{"formula": "KS4SiYb", "sg": "#4", "xc": "BEEF-vdW", "net spin moment [μB/atom]": 0.14}
{"formula": "skutterudite CeFe4P12", "xc": "RPBE", "C33 [GPa]": 332, "C44 [GPa]": 123, "C66 [GPa]": 123}
{"formula": "CsCl-type cobalt aluminide", "xc": "PBEsol", "bulk modulus B [GPa]": 195, "measured": "bulk modulus = 162 GPa"}
{"formula": "Pd3Si", "sg": "#62", "xc": "PBEsol", "average volume per atom [Å³ per atom]": 14.2}